Calculated properties

Calculations on Tl4WO5 in I4 (no spin) with r2SCAN yield a calculated band gap of 2.21 eV.
With HSE06, we obtain for Co(IO3)3 in P63 a calculated band gap of 3.94 eV.
Calculations on K2AgNiF6 in Fm-3m with r2SCAN yield a largest atomic moment of 1.33 μB, a magnetisation of 0.08 T, a size of the spin polarisation at Fermi level of 100 % and a lead of parallel spins over the best other order of 59 meV per magnetic atom.
Calculations on CoTeO$_4$ in No. 109 with r2SCAN+rVV10 yield a density of 6.31 g/cm³, a cohesive energy of 4.33 eV/atom and a states at Fermi level of 0.239 per eV per atom.
Calculations on Mn$_4$Rh$_3$Te$_4$ in No. 215 with r2SCAN+rVV10 yield a volume of 20.1 Å³/atom.
With r2SCAN+rVV10, we obtain for PdPtCl$_6$ in No. 15 (NSP calculation) a formation energy of -0.68 eV/atom.
Calculations on rorisite (calcium chloride fluoride) with r2SCANh yield a formation energy of -3.55 eV/atom.
Calculations on FeCoSi in P3m1 with r2SCAN yield a magnetic moment of 1.00 μB/atom.
Calculations on high-temperature tetragonal lanthanum cuprate with r2SCAN linear response yield a magnon bandwidth by linear response of 531 meV, a Curie-Weiss temperature by linear response of -224 K, a magnon speed by linear response of 173.5 km/s and a mean-field Néel temperature by linear response of 479 K.
Calculations on α-RbAlF4 in P4/mbm with PBE yield a shear modulus of 27 GPa and a Young's modulus of 66 GPa.
With r2SCAN, we obtain for Li$_4$SrEuPb$_2$ in No. 166 a density of 6.10 g/cm³, an energy above competing phases of 1 meV/atom, a cohesive energy of 2.49 eV/atom and a states at Fermi level of 0.10 per eV per atom.
Calculations on CaCu2P2 in I4/mmm with r2SCAN+rVV10 yield a density of 4.95 g/cm³, an energy above competing phases of 11 meV/atom, a cohesive energy of 4.18 eV/atom and a states at Fermi level of 0.25 per eV per atom.
Calculations on NaAsSe2 in Cc with r2SCAN yield a density of 3.96 g/cm³, an energy above competing phases of -38 meV/atom and a cohesive energy of 2.90 eV/atom.
With r2SCAN+rVV10, we obtain for LiCaCo(OH)$_6$ in No. 163 a volume of 8.0 Å³/atom.
With r2SCAN, we obtain for Mn$_3$Cu$_3$GeAs$_2$ in No. 189 a largest atomic moment of 3.99 μB, a magnetisation of 0.00 T, a size of the spin polarisation at Fermi level of 0.0 % and a lead of parallel spins over the best other order of -150 meV per magnetic atom.
With r2SCAN+rVV10, we obtain for MnSnO2(OH)2 in Pc a largest atomic moment of 4.12 μB, a magnetisation of 0.00 T and a lead of parallel spins over the best other order of -23 meV per magnetic atom.
With r2SCANh, we obtain for cubic perovskite SrFeO3 in Pm-3m a largest atomic moment of 3.41 μB, a magnetisation of 0.83 T and a lead of parallel spins over the best other order of 92 meV per magnetic atom. As measured, it has an ordered moment of 2.96 μB (for Fe, at 2 K, by neutron diffraction, on a single crystal) and a saturation moment per atom of 0.7 μB (in a saturating field, 4 K, pulsed-field magnetization along [111]).
With r2SCAN, we obtain for Co$_2$H in No. 141 a formation energy of 0.11 eV/atom.
With r2SCAN, we obtain for PdGa$_5$ in No. 140 a calculated band gap of 0.00 eV. In the lab, it shows a band gap of 0 eV (a metal, no gap).
With r2SCAN, we obtain for ThPt$_2$Sn$_2$ in No. 129 a volume of 22.3 Å³/atom.
With r2SCAN, we obtain for Li2BaS2 in I4/mmm a magnetic moment of 0.00 μB/atom.
Calculations on Rb$_3$CuC$_4$ in No. 139 with r2SCAN yield a magnetic moment of 0.00 μB/atom.
Calculations on LuCrB$_4$ in No. 65 with r2SCAN yield a largest atomic moment of 1.55 μB, a magnetisation of 0.00 T, a size of the spin polarisation at Fermi level of 0.0 % and a lead of parallel spins over the best other order of -203 meV per magnetic atom.
Calculations on Li$_4$BiSe$_2$I$_3$ in No. 166 with r2SCAN+D4 yield a volume of 25.4 Å³/atom.
With r2SCAN, we obtain for MnIn$_3$P$_3$Se in No. 160 a magnetic moment of 0.00 μB/atom.
Calculations on MnRuO4 in I41md with r2SCAN+U yield a density of 6.11 g/cm³, an energy above competing phases of -1 meV/atom and a states at Fermi level of 0.09 per eV per atom.
Calculations on CeNi$_4$B in No. 191 with r2SCAN yield a formation energy of -0.42 eV/atom.
Calculations on KMn$_4$AsS$_3$ in No. 63 with r2SCAN yield a magnetic moment of 0.00 μB/atom.
With r2SCAN+rVV10, we obtain for thallium(I) selenate (Tl$_2$SeO$_4$) in No. 164 a formation energy of -0.93 eV/atom. In experiments on Tl2SeO4 (Pnma), the formation enthalpy is -151 kcal/mol (298 K).
Calculations on potassium aluminum tetrafluoride (KAlF$_4$) in No. 123 with r2SCAN yield an electronic permittivity by r2SCAN of 1.91.
Calculations on CaLu2HfO6 in P-1 with r2SCAN yield a density of 8.57 g/cm³, an energy above competing phases of 52 meV/atom and a cohesive energy of 7.12 eV/atom.
Calculations on WBr2Cl2 in P2/c, #13 with r2SCAN yield a density of 4.61 g/cm³ and a cohesive energy of 3.41 eV/atom.